Calculated properties

| Formula | Symmetry | Case | Functional | Remark | Result | expt. |
|---|---|---|---|---|---|---|
| the gas-phase dissociation SiCl(OMe)2 → SiCl(OMe) + OCH3 | - | - | PBE0-D3(BJ)//ωB97X-D3(BJ) | not checked against measurements | bond dissociation energy at 0 K 2.82 eV | - |
| reaction Al(C2H5)(acac)* → Al(acac)* + C2H5* on Al/Ni-terminated NiAl(110) | - | acac: acetylacetonate | harmonic transition-state theory on optB88-vdW//rev-vdW-DF2 | the same calculation in rev-vdW-DF2 missed its lab check on barriers | log10 of the forward rate constant in s⁻¹ (200 °C) 3.2; log10 of the forward rate constant in s⁻¹ (300 °C) 4.8; log10 of the forward rate constant in s⁻¹ (400 °C) 5.9; log10 of the backward rate constant in s⁻¹ (300 °C, per site at unit coverages) 10.2 | - |
| platinum tetrafluoride | No. 43 | - | rev-vdW-DF2 | has imaginary modes | volume 13 Å³/atom | volume = 12.71 Å³/atom (293 K, diffraction) |
| low-density a-InGaZnO4 model with ρ = 4.75 g·cm⁻³ | - | O atom (neighbours Ga at 1.92 Å (which has 4 O), In at 2.19 Å (5 O), In at 2.23 Å (5 O), Zn at 2.23 Å (4 O); 3.85 Å from the defect) at an O vacancy (charge 0; the missing O was bonded to 2 Ga and 1 Zn; nearest metals Ga at 2.1 Å, Ga at 2.4 Å, Zn at 2.6 Å, In at 3.6 Å and In at 3.6 Å) | r2SCAN with half a core hole | such values missed their lab check; a learned potential made the glass | shift of the onset of the O K-edge absorption (relative to the same atom without the defect) 0.06 eV; shift of the centroid of the O K-edge absorption (relative to the same atom without the defect) -0.01 eV | - |
| the hcp Ru(10-10) / 6.9 Cl atoms per nm² / hcp Ru(10-10) junction | - | listed from the bottom up, close-packed rows parallel | LAK + Landauer transport | the same calculation in r2SCAN missed its lab check on sharp joins of pure metals; an idealized interface | specific resistance 1.16 fΩ m²; mean electron reflection probability 62.2 %; Landauer conductance per area 0.5358 ×10¹⁵ S/m² | - |
| gas-phase dissociation Mo(NtBu)2(OH)2 → Mo(NtBu)(OH)2 + NtBu | - | - | PBE0-D3(BJ)//ωB97X-D3(BJ) | not checked against measurements; a ground state's spin is unsure | bond dissociation energy at 0 K 4.62 eV | - |
| deprotonation of [Pd(OH)2(H2O)4]²⁺ in water to give [Pd(OH)3(H2O)3]⁺ and H⁺ | - | - | r2SCAN-D4/SMD//B3LYP-D4 with 12 explicit outer waters | the same calculation in ωB97M-V/SMD missed its lab check; the method's mean absolute error on like measurements is 2.6 log units; a structure keeps a stray imaginary mode | pKa at 25 °C -1.7 | - |
| bare copper(111) | - | reaction [C5H7O2]* + Hf(OtBu)4 → OtBu* + [C5H7O2]Hf(OtBu)3* (Hf(OtBu)4 = tetrakis(tert-butoxo)hafnium) at a full inhibitor layer of acetylacetone (enol) (bound by Hacac → C5H7O2* + ½ H2; 2.7 per nm²), 1.48 nm² cell | optB88-vdW//r2SCAN+rVV10 | not checked against measurements; from a constrained structure, not a true saddle | transition-state energy (relative to the separated reactants) 0.20 eV; activation barrier (from the adsorbed state) 1.28 eV | - |
| bare TiN(100) vs. amorphous SiO2 (4.1 OH nm⁻²) | - | initial uptake of WF6 after the inhibitor acetylacetone (enol) (100 Pa; a full layer wherever it stays), precursor at 10 Pa | transition-state theory on rev-vdW-DF2//r2SCAN+rVV10 (no better than guessing on published processes) | this method missed its lab check on sticking probabilities; first steps on ideal surfaces, not a film's selectivity; one patch of a glass that a learned potential made; the slab has a lower form; this approach missed its lab check on selectivity; uptake on TiN(100) may be too high | log10 of the uptake rate on TiN(100) over that on SiO2 (250 °C) -12.3; log10 of the uptake rate on TiN(100) over that on SiO2 (400 °C) -9.6 | - |
| amorphous SiO2 with 4.1 OH per nm² | - | reaction pyrrole → NC4H4* + H* (by N-H scission, opening one of the surface's Si-O bonds), 1.45 nm² cell | optB88-vdW//r2SCAN+rVV10 | not checked against measurements; one patch of a glass that a learned potential made; the slab has a lower form | reaction energy (from the separated reactants to the adsorbed products) -0.06 eV | - |
| free-standing α-Al2O3(10-10) thin film (corundum, R-3c, 12 cation layers) | - | indexed on a 4.8 × 4.8 × 13.0 Å cell, with 3 × (O replaced by NH) on each face per 62 Å² cell | r2SCAN+rVV10 | not checked against measurements; sensitive to the arrangement of H | magnitude of the difference between its faces' vacuum levels 0.00 eV | - |
| 4H-silicon carbide | - | Ca substituting for Si (CaSi), 4H polytype, quasi-cubic (k) Si site, charge +1, 3 unpaired electrons, no free-carrier scattering, averaged over directions | r2SCAN + T-matrix and Boltzmann transport | this method missed its lab check on dopants that give free carriers; the defect's scattering is probably a little low; leaves out scattering by the defect's spin or reorientation; rough, as it's largely extrapolated to long waves | lattice thermal conductivity at 300 K (1e21 defects/cm³) 52.5 W/(m K) | - |